{"formula": "Pb4SnS5", "sg": "No. 12", "xc": "r2SCAN+rVV10", "cell volume per atom [A^3/atom]": 26}
{"formula": "MoCrAs3P", "sg": "No. 8", "xc": "HSEsol", "theoretical band gap [eV]": 0.0}
{"formula": "Ba6CaMg", "sg": "No. 139", "case": "(100)-oriented surface, 12.7 Å film", "xc": "HSE", "remark": "doubtful: it includes the strain energy of another functional's geometry", "surface energy γ [J/m²]": 0.3}
{"formula": "CaLaFe2O6", "sg": "No. 31", "xc": "PBEsol+DMFT", "largest paramagnetic-state d-shell local moment at long times [μ_B]": 4.165, "maximum equal-time d-shell moment [μ_B]": 4.268}
{"formula": "LiCaGaF6", "sg": "No. 149", "case": "(11-20)-oriented surface, 5.1 Å film", "xc": "GGA-PBEsol", "VBM depth below vacuum [eV]": 8.4}
{"formula": "WMoSi4C6", "sg": "No. 156", "case": "V_{C}^{0} (site 2 of 6), 48-atom cell, from the pure elements", "xc": "PET-OMat-S (machine-learned potential)", "formation energy E_f [eV]": 1.9}
{"formula": "RuIn2BiO8", "sg": "No. 65", "case": "V_{In}^{0}, 24-atom cell, from the pure elements", "xc": "r²SCAN", "remark": "doubtful: the reference from which the result counts may be unsound", "formation energy E_f [eV]": 7.4}
{"formula": "NbCoP", "sg": "P31m", "case": "neutral Nb vacancy, 27-atom cell, from the pure elements", "xc": "GGA-PBEsol", "formation energy E_f [eV]": 1.9}
{"formula": "Ti2Sn", "case": "(10-10) slab, about 8 Å thick, with Ga for the outermost Sn", "xc": "GGA-PBEsol", "D(E) averaged from about 0.2 eV below to about 0.2 eV above E_F [states/eV per atom]": 1.256, "spin polarization near E_F [%]": -4.06, "largest single-site spin moment (m_max) [μ_B]": 0.437}
{"formula": "Pb2SeTe", "sg": "No. 129", "case": "Pb_{Se}^{0}, 32-atom cell", "xc": "TPSSh", "remark": "doubtful", "total magnetic moment per cell [μ_B]": 2, "largest single-site spin moment (m_max) [μ_B]": 0.424}
{"formula": "Sr8N4O", "sg": "No. 216", "case": "(001)-oriented surface, 5.4 Å film", "xc": "HISS+SOC", "theoretical band gap [eV]": 0.0}
{"formula": "LiCaCl3", "sg": "No. 161", "case": "V_{Ca}^{0}, 40-atom cell", "xc": "r²SCAN", "total magnetic moment per cell [μ_B]": 2, "largest single-site spin moment (m_max) [μ_B]": 0.256}
{"formula": "ScPt4Au", "sg": "No. 216", "xc": "SCAN+rVV10", "cell volume per atom [A^3/atom]": 16}
{"formula": "Nb4Mn5Al", "sg": "No. 123", "case": "V_{Nb}^{0} (14-fold site), 40-atom cell", "xc": "GGA-PBEsol", "mean radial shift ⟨Δr⟩ of the defect's first neighbours (negative if inward) [Å]": -0.017, "largest atomic shift in the host crystal [Å]": 0.107}
{"formula": "TiPdSi", "sg": "No. 62", "xc": "r²SCAN", "lattice parameter a [Å]": 6.334, "lattice constant b [Å]": 3.771, "c [Å]": 7.385, "experimental value": "a = 6.324, b = 3.779, c = 7.394 Å (quoted from experiment, on the paper's own axes)"}
{"formula": "FeGa3", "sg": "No. 136", "case": "S_{Ga} (3-fold site), 1 in 24", "xc": "r²SCAN", "remark": "doubtful", "substitution energy E_sub [eV]": 0.5}